HfTiVN₃ (P3m1, no. 156) / PET-MAD-S 1.6 (machine-learned potential) / E_f: -1.7 eV atom⁻¹
ordered RuP₀.₅Sb₀.₅(100) slab (Pmn2₁, no. 31), thickness t = 6.3 Å / r2SCAN meta-GGA / WF: 4.9 eV
Sn₂GeSiO₈ (P2, no. 3), neutral Sn-on-Ge antisite, 48 atoms per supercell, pure elements as reference / PET-OMat-S (machine-learned potential) / energy of formation: 0.5 eV
Ge2InSbTe5 (P3m1), I substituting for Te (site 3 of 5), 1 in 20 / PET-MAD-S 1.6 (machine-learned potential) (remark: doubtful: it includes the strain energy of another functional's geometry) / substitution energy E_sub: 0.0 eV
calcium difluoride(111) slab (Fm3̄m, no. 225), thickness t = 9.4 Å / DFT (PBE) / ionization potential (IP): 8.0 eV; vs experimental value: CaF2 (Fm-3m): ionisation energy = 11.96 eV (printed as work function, Fermi energy plus half the gap)
ordered Mg₀.₅Cd₀.₅Te (R3m, no. 160), vanadium at the Cd position, 25% V doping, in-plane biaxial strain of +0.75%, (0001) orientation (pseudocubic {111}) / LDA (VWN) / total spin magnetic moment of the cell: 3 μ_B / highest spin moment of any atom: 2.451 μ_B
yttrium monophosphide(001) slab (Fm3̄m, no. 225), thickness t = 22.4 Å / DFT (PBEsol) / avg. NN distance r_NN: 2.778 Å / height difference between the highest and lowest nuclei in the film: 19.71 Å / smallest interatomic separation: 2.719 Å
Nb2CS2 (R-3m) / PBE+D3(BJ) / theoretical E_gap: 0.0 eV; vs experimental value: Nb2CS2 (MXene): band gap = 0 eV (a metal, no gap)
MgZn2S2Se (P3m1), under +1.5% of biaxial strain in the (0001) plane (on the ordered crystal's own axes) / HSE06@PBE / theoretical widest DOS gap near the Fermi level E_F: 2.573 eV / theoretical E_LUMO − E_HOMO: 2.573 eV
hafnium dioxide(100) slab (Pca2₁, no. 29), thickness t = 7.8 Å / HSE06@PBE / theoretical direct band gap: 5.850 eV; vs experimental value: bulk HfO2 (monoclinic, P21/c): smallest direct gap = 5.61 eV (powder, 300 K, diffuse reflectance)
Y₂ScAlN₄ (R3m, no. 160), O at the N position (next to 3 Al and 3 Y), sublattice concentration 1/16 / DFT (PBEsol) / lattice parameter a: 3.239 Å / c: 31.62 Å / average distance from the impurity site to the 6 nearest atoms: 2.326 Å / lattice volume change on a per-atom basis: -0.308 %
3R-molybdenum(IV) sulfide, two-dimensional crystal, 2L / DFT-LDA (remark: doubtful) / electron affinity χ: 4.6 eV; vs experimental value: MoS2 (P63/mmc): electron affinity = 4 eV
cuprite (dicopper oxide), (111) surface plane, thickness t = 4.9 Å / DFT (PBEsol) / ionization potential (IP): 5.3 eV; vs experimental value: ionisation energy = 5.78 eV ((111) face, 90 K, 6 eV laser photoemission)
platinum(IV) sulfide (P3̄m1, no. 164), two-dimensional crystal, 2L / DFT-LDA / ionization potential (IP): 5.7 eV
rock-salt HfN (Fm-3m), (001) surface, 9.1 Å film / DFT (PBEsol) / electronic density of states near the Fermi level (within about 0.2 eV): 0.447 states/eV per atom
TiSn₃S₈ (R3̄m, no. 166), neutral H at an interstitial site, calculated in a cell of 24 atoms / DFT (PBE) / maximum atomic displacement in the host lattice: 0.261 Å
rhombohedral graphite (carbon), two-dimensional crystal, 1 ML / HSE06 hybrid DFT (remark: doubtful) / WF: 4.3 eV; vs experimental value: C (graphene, P63/mmc): work function = 4.6 eV (monolayer)
O3-type sodium thiochromite(112̄0) slab (R3̄m, no. 166), thickness t = 3.5 Å / BLYP / magnetic moment per atom: 0.8 μB/atom
Ge8S2Se3Te3 (Pm), Bi substituting for Ge (site 4 of 8), 12.5% Bi / DFT-LDA / theoretical E_LUMO − E_HOMO: 0.000 eV
chalcopyrite zinc tin diphosphide(110) slab, thickness t = 4.0 Å / PBE0@PBE / electron affinity χ: 3.6 eV; vs experimental value: ZnSnP2 (chalcopyrite, I-42d): electron affinity = 4.25 eV
titanium monoaluminide(100) slab (P4/nmm, no. 129), thickness t = 9.8 Å / r2SCAN meta-GGA / WF: 3.5 eV
ordered Al₀.₅Ga₀.₅N (P4̄m2, no. 115), neutral vacant Al site, calculated in a cell of 32 atoms / r2SCAN meta-GGA (remark: doubtful: the cell, or its vacuum, may be too small for this result) / average outward relaxation of the first-neighbor shell around the defect: 0.512 Å / maximum atomic displacement in the host lattice: 0.800 Å
FeCoNi (I4mm, no. 107) / EAM (force field) / modulus of rigidity (Hill average): 56.20 GPa / E_Hill: 150.4 GPa / elastic stiffness c11: 264.7 GPa / elastic stiffness c12: 60.36 GPa / elastic stiffness c13: 143.2 GPa / elastic stiffness c33: 173.9 GPa; vs experimental value: FeCoNi (alloy, Fm-3m): shear modulus = 65 GPa (isotropic average from single-crystal sound velocities), Young's modulus = 174 GPa (isotropic average from single-crystal sound velocities)
ordered TiSi₀.₅Ge₀.₅ (P6̄m2, no. 187) / DFT (PBEsol) (remark: doubtful: the average over energy may be far from the value at the Fermi level itself, and can even change the other way) / electronic density of states near the Fermi level (within about 0.4 eV): 0.586 states/eV per atom